Simulation summary

According to rSCAN, Ge$_5$Si [I$\bar{4}$m2, no. 119] has a cell volume per atom of 22.4 Å^3/atom.

According to GGA-PBEsol, Zn$_3$SeTe$_2$ [P6$_3$mc, no. 186] has an electron effective mass of 0.09 mₑ.

According to GGA-PBEsol, Al$_2$IrRu$_2$Ti [Cmmm, no. 65] has a v$_L$ (polycrystal) of 6.271 km/s, a polycrystalline transverse sound velocity of 3.481 km/s and a Debye temperature (elastic) of 483.9 K.

At the DD-RSH-CAM level, KTlI2 [R3m] (+1.5% uniaxial strain along [11-20]) shows a computed E$_g$ of 4.51 eV.

At the PBEsol+D3(BJ) level, AlBP$_2$ [P3m1, no. 156] (-1% uniaxial strain along [11-20]) (remark: doubtful: the gap is so narrow that the bands may be crossed or inverted) shows a computed smallest direct gap of 1.223 eV.

According to GGA-PBEsol, AcRbTe$_2$ [P6$_3$/mmc, no. 194] has a static k value of 11.9.

According to r²SCAN, Al$_5$PAsSb$_3$ [R3m, no. 160] has an orientationally averaged effective hole mass (harmonic average) of 0.250 mₑ.

According to B3LYP, Sn$_3$S$_4$Se$_2$ [C2/m, no. 12] has a computed E$_g$ of 1.94 eV.

At the r2SCAN+D3(BJ) level, Al$_2$GaLuO$_6$ [R3m, no. 160] shows a static k value of 14.8.

According to OFR2, AlAuNi$_2$ [P4/mmm, no. 123] has a cell volume per atom of 12.6 Å^3/atom.

At the revTPSS level, TlNaTe$_2$ [R$\bar{3}$m, no. 166] shows a computed E$_g$ of 0.00 eV.

At the rev-vdW-DF2 level, Sn3S2Se2Te2 [P3m1] (on the lattice of Pt3S2Se2Te2) shows a density of states N(E) averaged over approximately E$_F$ ± 0.2 eV of 0.367 states/eV per atom.

According to GGA-PBEsol, MgLaRh4 [F-43m] has a lowest q = 0 optical phonon frequency ν$_{opt}$ (minus sign if imaginary) of 49.33 cm-1, a λ$_{ep}$ of 0.707 and an electron mean free path (EMFP) at 300 K of 2.415 nm.

At the r²SCAN level, NaBeN [P63/mmc] shows an electron effective mass of 0.32 mₑ.

At the GGA-PBEsol level, Fe9Ge [C2/m] (at 5 GPa) shows a lowest q = 0 optical phonon frequency ν$_{opt}$ (minus sign if imaginary) of 145.7 cm-1.

At the GGA-PBEsol level, In$_2$Al$_3$AsBi$_4$ [R3m, no. 160] shows a density of states N(E) averaged over approximately E$_F$ ± 0.2 eV of 0.088 states/eV per atom.

According to r²SCAN, SnPtLuLi [F$\bar{4}$3m, no. 216] has a lowest q = 0 optical phonon frequency ν$_{opt}$ (minus sign if imaginary) of 120.3 cm-1.

At the r²SCAN level, TiZrHf$_2$O$_8$ [Imm2, no. 44] shows a cell volume per atom of 12.1 Å^3/atom.

According to B3LYP+SOC, TiAg$_4$Te$_2$S$_2$ [C2, no. 5] has a cell volume per atom of 28.0 Å^3/atom.

According to PET-OMAD-S+D3(BJ) (machine-learned potential), PbRhHfLi [F$\bar{4}$3m, no. 216] has an incompressibility of 139 GPa.

According to HSE06, GaCuPt$_2$ [Fm$\bar{3}$m, no. 225] has a formation enthalpy of -0.58 eV/atom.

According to r²SCAN, ZrTi2AgN [P4/mmm] (+2% uniaxial strain along [110]) has a mean transverse strain ε$_{trans}$ of -0.511 %.

At the AM05 level, barium metaniobate (BaNb$_2$O$_6$) [C2/m, no. 12] shows a computed E$_g$ of 3.30 eV. In the lab, BaNb2O6 (C2221) shows a band gap of 3.84 eV (powder, diffuse reflectance).

At the r²SCAN level, RuZr$_2$HfN$_4$ [I4/mmm, no. 139] shows a cell volume per atom of 11.5 Å^3/atom.

According to TM, Sn$_2$SrS$_3$ [P$\bar{3}$m1, no. 164] has a formation enthalpy of -1.05 eV/atom.

According to HSE06, hafnium diarsenide (HfAs$_2$) [P4/nmm, no. 129] has an incompressibility of 125 GPa.

At the r²SCAN level, delafossite silver indium oxide (+2.4% uniaxial strain along [1-100]) shows a cell volume per atom of 14.9 Å^3/atom. As measured, unstrained AgInO2 (R-3m) has a volume of 14.63 Å³/atom (diffraction).

At the GGA-PBEsol level, Cd3ZnSTe3 [R3m] (+3% biaxial strain in the (11-20) plane, other dimensions held) shows a lowest q = 0 optical phonon frequency ν$_{opt}$ (minus sign if imaginary) of 26.98 cm-1.

According to HSE06, V$_3$ZrCN$_3$ [Amm2, no. 38] (remark: doubtful: it includes the strain energy of another functional's geometry) has a formation enthalpy of -1.04 eV/atom.

At the HISS level, ordered Zr$_{0.5}$Ti$_{0.5}$Si [Pmc2$_1$, no. 26] shows a computed E$_g$ of 0.00 eV.

According to GGA-PBEsol, SnCO$_2$Cl [C2/m, no. 12] has an orientationally averaged effective hole mass (harmonic average) of 1.085 mₑ, a Voigt–Reuss–Hill shear modulus of 10.34 GPa, a Hill-averaged Young's modulus of 24.76 GPa, a Voigt-Reuss-Hill Poisson ratio ν$_{VRH}$ of 0.197 and a v$_L$ (polycrystal) of 2.663 km/s.

At the WC level, AlAgZn [P-6m2] (on the lattice of MgAgZn) shows a density of states N(E) averaged over approximately E$_F$ ± 0.2 eV of 0.357 states/eV per atom and a mean carrier speed at the Fermi energy of 8.873 10⁵ m/s.